Simulation summary

With r²SCAN+rVV10, we obtain for MgCo2In [Fm-3m] a mean atomic volume of 13.8 A^3/atom.
With r²SCAN+D3(BJ), we obtain for MgCu2InGaS5 [Cm] a mean atomic volume of 20.1 A^3/atom.
With hybrid DFT (HSE06), we obtain for Mg3CdO4 [Pmmm] a mean atomic volume of 10.4 A^3/atom.
With DFT (PBEsol), we obtain for CsK2BiF6 [R3] (under an applied pressure of 6 GPa) a mean atomic volume of 17.7 A^3/atom.
With PET-OMat-S (machine-learned potential), we obtain for BiSbV2O8 [P2] a mean atomic volume of 17.7 A^3/atom.
With MS2, we obtain for Ta3Pt [Pm-3n] a mean atomic volume of 16.9 A^3/atom.
Calculations on Rh2CuAl9 [P-3m1] with DFT (PBEsol) yield a mean atomic volume of 14.4 A^3/atom.
Calculations on Al5N3P2 [R-3m] with hybrid DFT (HSE06) yield a mean atomic volume of 10.8 A^3/atom.
Calculations on Cu2SnSSe2 [Cmc21] with r²SCAN+D3(BJ)-ATM yield a mean atomic volume of 21.9 A^3/atom.
With DFT (PBEsol), we obtain for tellurium dioxide [C2] a mean atomic volume of 14.9 A^3/atom. Experimentally, TeO2 (P41212) has a volume of 14.66 Å³/atom (diffraction).
Calculations on CaWO4 [I41/a] (at 12 GPa) with DFT (r2SCAN) yield a mean atomic volume of 11.6 A^3/atom. Measurements on CaWO4 (I41/a) at ambient pressure find a volume of 13.02 Å³/atom (298 K, diffraction).
Calculations on As2SSe2 [C2/m] with SCAN+rVV10 yield a mean atomic volume of 22.1 A^3/atom.
With DFT (PBEsol), we obtain for In4Co [I4/mmm] a mean atomic volume of 21.3 A^3/atom.
Calculations on SrZnOTe [P63mc] (-1.5% equibiaxial strain in (10-10)) with MACE-MPA-0 (machine-learned potential) yield a mean atomic volume of 23.5 A^3/atom.
Calculations on CaPtNiGa2 [I-4m2] with hybrid DFT (HSE06) yield a mean atomic volume of 17.6 A^3/atom.
With WC, we obtain for WAl3 [P4/mmm] a mean atomic volume of 15.7 A^3/atom.
Calculations on SrAgBi [I41md] with SCAN+rVV10 yield a mean atomic volume of 30.4 A^3/atom. Experiment gives SrAgBi (P63/mmc) a volume of 29.10 Å³/atom (diffraction).
Calculations on PtAu [P63/mmc] with DFT (PBEsol) yield a mean atomic volume of 16.0 A^3/atom.
Calculations on NaCO3 [R-3c] with TM yield a mean atomic volume of 12.2 A^3/atom.
With optB88-vdW, we obtain for ordered TaZrGe0.5Si0.5 [P4mm] a mean atomic volume of 18.2 A^3/atom.
Calculations on Cd3HgZn2Se6 [Cm] with r²SCAN+SOC yield a mean atomic volume of 26.7 A^3/atom.
Calculations on Ba3SrTa2O9 [P-3m1] with TM yield a mean atomic volume of 15.6 A^3/atom. Experiment gives Ba3SrTa2O9 (P63/mmc) a volume of 16.34 Å³/atom (diffraction).
With r²SCAN+D3(BJ)-ATM+SOC, we obtain for HfTiCSb [P-6m2] a mean atomic volume of 16.0 A^3/atom.
Calculations on Hf3Zn2CdGa6 [C2/m] with PET-OMat-S (machine-learned potential) yield a mean atomic volume of 17.3 A^3/atom.
Calculations on Sc2InYN4 [P2/m] with PET-OMat-S (machine-learned potential) yield a mean atomic volume of 12.7 A^3/atom.
Calculations on ZrRh2 [P63/mmc] with DFT (PBEsol) yield a mean atomic volume of 15.7 A^3/atom.
With hybrid DFT (HSE06), we obtain for ordered Ba0.5Ca0.5As [P-6m2] ([1-100] axis strained uniaxially by +1%) a mean atomic volume of 31.6 A^3/atom.
Calculations on Ni6GaAs [P4/mmm] with DFT (PBEsol) yield a mean atomic volume of 11.0 A^3/atom.
With DFT (PBEsol), we obtain for Pb3SiCl2 [C2/m] (remark: doubtful: it relaxed to a cell whose proportions differ from the given one's by over 8%) a mean atomic volume of 28.7 A^3/atom.
Calculations on bismuth oxysulfide [Pnnm] with DFT-LDA (remark: doubtful) yield a mean atomic volume of 17.2 A^3/atom.
Calculations on ZrNbAs [I4/mmm] with PET-OMAD-S (machine-learned potential) yield a mean atomic volume of 17.9 A^3/atom.
Calculations on HfTiMnPt [P4mm] with PET-OMat-S (machine-learned potential) yield a mean atomic volume of 15.8 A^3/atom.